With GGA-PBEsol, we obtain for Ga on the Ge site (site 2 of 3) in NiPt3Y2Ge4 (C222) (1-in-12 replacement) a lattice constant a of 5.843 Å, a lattice constant b of 5.867 Å, a lattice constant c of 10.26 Å, a mean distance from the doped site to its 8 nearest neighbours of 2.713 Å and a change in volume per atom of 0.267 %. Calculations on Al2Mg3Se6 (R3) with r2SCAN meta-GGA yield a lattice constant a of 7.148 Å and a lattice constant c of 19.69 Å. Calculations on Li substituting for Zn (site 4 of 4) in MgZn2O3 (P3m1) (1 in 16) with r2SCAN meta-GGA yield a lattice constant a of 3.244 Å, a lattice constant c of 15.44 Å, a mean distance from the doped site to its 4 nearest neighbours of 1.987 Å and a change in volume per atom of -0.727 %. With r2SCAN meta-GGA, we obtain for L21 SnNi2Hf a lattice constant a of 6.227 Å. Experimentally, SnNi2Hf (Fm-3m) has a = 6.237 Å (AlCu2Mn type, powder). Calculations on AlWO4 (C2/m) with r2SCAN meta-GGA yield a lattice constant a of 9.113 Å, a lattice constant b of 5.720 Å and a lattice constant c of 4.560 Å. As measured, it has a = 9.069, b = 5.705, c = 4.541 Å (X-ray diffraction, on the paper's own axes). Calculations on ZnPt3La4 (Pmm2) with r2SCAN meta-GGA yield a lattice constant a of 4.013 Å, a lattice constant b of 4.595 Å and a lattice constant c of 11.22 Å. With r2SCAN meta-GGA, we obtain for Pb on the Si site in Ta2Si (I4/mcm) (1-in-8 replacement) a lattice constant a of 6.221 Å, a lattice constant c of 5.129 Å, a mean distance from the doped site to its 10 nearest neighbours of 2.754 Å and a change in volume per atom of 3.321 %. Calculations on Pd on the Cu site (site 1 of 2) in GaZnCu6 (P-6m2) (1-in-18 replacement) with r2SCAN meta-GGA yield a lattice constant a of 5.160 Å, a lattice constant c of 4.218 Å, a mean distance from the doped site to its 12 nearest neighbours of 2.614 Å and a change in volume per atom of 1.356 %. Calculations on vanadium on the Cr site in Cr2MnSrO8 (P-3) (1-in-6 replacement) with r2SCAN meta-GGA (remark: not the ground state) yield a lattice constant a of 5.444 Å, a lattice constant c of 6.806 Å, a mean distance from the doped site to its 4 nearest neighbours of 1.703 Å and a change in volume per atom of -0.713 %. Calculations on Sn substituting for Ga (site 2 of 3) in In3Ga3N4As2 (P3m1) (1 in 9) with r2SCAN meta-GGA yield a lattice constant a of 3.615 Å, a lattice constant c of 18.37 Å, a mean distance from the doped site to its 3 nearest neighbours of 2.517 Å and a change in volume per atom of 2.060 %. With GGA-PBEsol, we obtain for Fe4MnTi (F-43m) a lattice constant a of 6.593 Å. Calculations on SbSeCl (R-3m) with HSE06+D3 yield a lattice constant a of 3.986 Å, a lattice constant c of 37.62 Å, a density of 4.546 g/cm³, a mean distance to the nearest neighbour of 2.790 Å and a mean spacing of the layers of 6.271 Å.